First-principles data

According to r2SCAN+rVV10, La<sub>2</sub>Hf<sub>2</sub>O<sub>5</sub>Te<sub>2</sub> in I4/mmm, tetragonal (remark: without LO-TO splitting) has a highest phonon wavenumber at q = 0 (without LO–TO splitting) of 864 1/cm. At the DFT-r2SCAN level, karrooite (MgTi2O5) in Cmcm (remark: without LO-TO splitting) shows a highest phonon wavenumber at q = 0 (without LO–TO splitting) of 790 1/cm. As measured, it has a highest zone-centre phonon of 784 cm⁻¹ (at room temperature, by Raman spectroscopy, on a powder). According to DFT-r2SCAN, Pt5ZnP in P4/mmm (remark: without LO-TO splitting) has a highest phonon wavenumber at q = 0 (without LO–TO splitting) of 336 1/cm. At the DFT-r2SCAN level, BaCu<sub>13</sub> in Fm-3c, cubic (remark: without LO-TO splitting) shows a highest phonon wavenumber at q = 0 (without LO–TO splitting) of 254 1/cm. At the DFT-r2SCAN level, Sr<sub>4</sub>Sb<sub>6</sub>O<sub>19</sub> in I23, cubic (remark: without LO-TO splitting) shows a highest phonon wavenumber at q = 0 (without LO–TO splitting) of 782 1/cm. At the DFT-r2SCAN level, HoMoB<sub>4</sub> in Pbam, orthorhombic (remark: without LO-TO splitting) shows a highest phonon wavenumber at q = 0 (without LO–TO splitting) of 886 1/cm. According to r2SCAN+U, InMoO4 in C2/c (remark: without LO-TO splitting) has a highest phonon wavenumber at q = 0 (without LO–TO splitting) of 784 1/cm. At the DFT-r2SCAN level, Cu<sub>2</sub>ZnHfS<sub>4</sub> in I-42m, tetragonal (remark: without LO-TO splitting) shows a highest phonon wavenumber at q = 0 (without LO–TO splitting) of 373 1/cm. According to r2SCAN+rVV10, NbS2Br2 in P-1 (remark: without LO-TO splitting) has a highest phonon wavenumber at q = 0 (without LO–TO splitting) of 595 1/cm. At the r2SCAN+U level, MgFe(SeO<sub>4</sub>)<sub>2</sub> in I-4m2, tetragonal (remark: without LO-TO splitting) shows a highest phonon wavenumber at q = 0 (without LO–TO splitting) of 905 1/cm. According to DFT-r2SCAN, BiScTeO<sub>6</sub> in P-31c, trigonal (remark: without LO-TO splitting) has a highest phonon wavenumber at q = 0 (without LO–TO splitting) of 703 1/cm. At the DFT-r2SCAN level, CsBrF6 in R-3 (remark: without LO-TO splitting) shows a highest phonon wavenumber at q = 0 (without LO–TO splitting) of 558 1/cm. Experiment gives it a highest zone-centre phonon of 562 cm⁻¹ (powder, Raman). At the DFT-r2SCAN level, AuIrF<sub>6</sub> in P-1, triclinic (remark: without LO-TO splitting) shows a highest phonon wavenumber at q = 0 (without LO–TO splitting) of 607 1/cm. According to DFT-r2SCAN, TbCuS<sub>2</sub> in P2<sub>1</sub>/c, monoclinic (remark: without LO-TO splitting) has a highest phonon wavenumber at q = 0 (without LO–TO splitting) of 322 1/cm. According to DFT-r2SCAN, Gd<sub>4</sub>Al<sub>4</sub>O<sub>11</sub> in Pm, monoclinic (remark: without LO-TO splitting) has a highest phonon wavenumber at q = 0 (without LO–TO splitting) of 739 1/cm. At the r2SCAN+U level, MgNiW<sub>2</sub>O<sub>8</sub> in P1, triclinic (remark: without LO-TO splitting) shows a highest phonon wavenumber at q = 0 (without LO–TO splitting) of 949 1/cm. At the DFT-r2SCAN level, Cs<sub>2</sub>SO<sub>4</sub> in Pnma, orthorhombic (remark: without LO-TO splitting) shows a highest phonon wavenumber at q = 0 (without LO–TO splitting) of 1134 1/cm. According to r2SCAN+rVV10, Mg<sub>4</sub>ZnSe<sub>5</sub> in R3m, rhombohedral (remark: without LO-TO splitting) has a highest phonon wavenumber at q = 0 (without LO–TO splitting) of 339 1/cm. At the DFT-r2SCAN level, Y<sub>2</sub>GeO<sub>5</sub> in P2<sub>1</sub>/c, monoclinic (remark: without LO-TO splitting) shows a highest phonon wavenumber at q = 0 (without LO–TO splitting) of 835 1/cm. According to r2SCAN+rVV10, K2PtCl6-type Rb<sub>2</sub>TiCl<sub>6</sub> (remark: without LO-TO splitting) has a highest phonon wavenumber at q = 0 (without LO–TO splitting) of 333 1/cm. According to r2SCAN+U, CsFe(SO<sub>4</sub>)<sub>2</sub> in P-3, trigonal (remark: without LO-TO splitting) has a highest phonon wavenumber at q = 0 (without LO–TO splitting) of 1265 1/cm. According to r2SCAN+rVV10, wurtzite CuI (remark: without LO-TO splitting) has a highest phonon wavenumber at q = 0 (without LO–TO splitting) of 153 1/cm. Measurements on CuI (F-43m) find a highest zone-centre phonon of 133 cm⁻¹ (single crystal, 80 K, Raman). At the DFT-r2SCAN level, TlIO4 in I41/a (remark: without LO-TO splitting) shows a highest phonon wavenumber at q = 0 (without LO–TO splitting) of 824 1/cm. According to DFT-r2SCAN, Sr<sub>3</sub>AlN<sub>3</sub> in P6<sub>3</sub>/m, hexagonal (remark: without LO-TO splitting) has a highest phonon wavenumber at q = 0 (without LO–TO splitting) of 698 1/cm.